Task: estimate the DFT-PBEsol result for MnFeAl2 (P4/mmm) (-1% uniaxial strain along [100]).
Answer: cell parameter along the c axis 5.963 Å, volumetric mass density 5.660 g/cc, average nearest-neighbor distance 2.475 Å, minimum first-shell coordination distance d_min of Mn 2.569 Å, longest Mn–neighbour distance in the first coordination sphere 2.981 Å and mean lateral strain ε_lat 0.321 %

Q: What does MACE-MPA-0+D3(BJ) (machine-learned potential) give for InGaS2 (P-6m2)?
A: The B_0 is 24 GPa.

Q: What does DFT-PBEsol give for a freestanding sheet of I3 Sb1 (-0.8% in-plane biaxial strain)?
A: The theoretical minimum direct band gap is 2.331 eV.

Q: What does PET-MAD-S 1.6+D3(BJ) (machine-learned potential) give for In1 N4 Sb1 Sr2 (C2/m) (remark: without LO-TO splitting)?
A: The maximum zone-center phonon frequency (no LO-TO splitting) is 574 cm⁻¹.

Task: estimate the DFT (LDA) result for O3 Pb1 Sn1 (P4mm).
Answer: theoretical band-gap energy 1.5 eV
Experiment gives O3 Pb1 Sn1 (Fd-3m) a band gap of 2.8 eV (powder, UV-vis diffuse reflectance).

Q: What does DFT-PBEsol give for CuAu-ordered AlGaN2 (-2% (001) biaxial strain)?
A: The energy difference ΔE with respect to the unstrained lattice is 7.620 meV per atom and the average in-plane normal stress (+ tensile, − compressive) is -5.732 GPa.

Q: What does DFT-PBEsol give for Al2 Pt1 Rh1 (P4/mmm)?
A: The formation energy is -1.0 eV/atom.

Task: estimate the DFT-PBEsol result for N2 Si1 Zn1 (P3m1) ([1-100] axis strained uniaxially by +0.8%).
Answer: energy difference ΔE with respect to the unstrained lattice 0.515 meV per atom and σ (uniaxial, tension positive) 2.080 GPa

Task: estimate the PET-OMat-S+D3(BJ) (machine-learned potential) result for a freestanding sheet of O4 Pb1 Sn3 (uniaxially strained by +2.4% along a shortest lattice vector, transverse dimensions unchanged).
Answer: energy difference ΔE with respect to the unstrained lattice 2.629 meV per atom and uniaxial stress as force per unit width (positive for tension) 0.909 N/m

Q: What does DFT-PBEsol give for zinc blende SiGe (+0.75% (001) biaxial strain)?
A: The volume per atom is 22 A^3/atom.

Q: What does PET-MAD-S 1.6 (machine-learned potential) give for Au2Ga3Al3 (P-4m2)?
A: The formation energy is -0.1 eV/atom.

Task: estimate the DFT-PBEsol result for Mg4In2SbAs (P4/mmm).
Answer: volume per atom 22 A^3/atom